DFT results

Mg2Be3(PO4)3(OH)·6H2O (P63, #173)
functional: a hybrid's calculation of manganese's light (HSE06 ΔSCF on r2SCAN+U's structure, scaled to measurement)
emission energy E_em of Mn²⁺: 1.96 eV

ordered inverse spinel magnesium orthostannate (P4122, #91)
functional: a hybrid's calculation of manganese's light (HSE06 ΔSCF on r2SCAN+U's structure, scaled to measurement)
emission energy E_em of Mn²⁺: 2.42 eV